First-principles data

Task: estimate the DFT-PBEsol result for a sheet of PbSe.
Answer: average in-plane Young's modulus of the sheet 20.04 N/m

Q: What does PBE0@PBE give for MgNaAs (P4/nmm)?
A: The computed band-gap energy is 2.29 eV.

Q: What does rVV10 give for CrBN2 (P-6m2) (remark: doubtful)?
A: The largest single-site spin moment (m_max) is 0.790 Bohr magnetons.

Q: What does DFT-PBEsol give for NiPtFe₂ (Pmmm)?
A: The E_form is -0.12 eV/atom.

Q: What does MACE-MPA-0 (machine-learned potential) give for RuZrMo4N6 (P3m1)?
A: The bulk modulus B0 is 313 GPa.

Task: estimate the GW (G₀W₀@LDA) result for Ga₂InP₃ (P3m1) ((0001) biaxial strain, ε = +0.5%).
Answer: computed smallest valence-to-conduction band gap at the same k-point 1.625 eV

Task: estimate the rev-vdW-DF2 result for PtTiS₂Se₂ (P3m1) (with the lattice vectors of SnPtS₂Se₂).
Answer: average nearest-neighbor distance 2.496 angstrom and mean distance d_avg of the 6 nearest atoms from the Ti site 2.551 angstrom

Task: estimate the PET-MAD-S 1.6 (machine-learned potential) result for HgK₄As₂ (R3̄m).
Answer: C44 3.74 GPa, νH 0.317, longitudinal sound speed in the polycrystalline material 2.813 km/s, S-wave velocity of the polycrystalline material 1.458 km/s and elastic-constant Debye temperature TD 144.3 K

Task: estimate the PET-OMat-S (machine-learned potential) result for Sn3TeSSe4 (Cm) (remark: doubtful: it relaxed to a cell whose proportions differ from the given one's by over 8%).
Answer: E_form -0.30 eV/atom

Task: estimate the DFT-HSE06 result for an ultrathin sheet of BiSbS₃.
Answer: IP 6.23 eV

Q: What does PET-MAD-S 1.6 (machine-learned potential) give for spinel In₂CdO₄ (Fd3̄m) ((001) biaxial strain, ε = +0.75%)?
A: The V/N is 13.9 Å³ per atom.
In experiments on unstrained In2CdO4 (Fd-3m), the volume is 13.75 Å³/atom (diffraction).

Task: estimate the MACE-MPA-0 (machine-learned potential) result for SnAl₂CdO₆ (P6̄m2).
Answer: minimum optical phonon frequency ω_min at the Γ point (imaginary modes negative) -271.9 cm⁻¹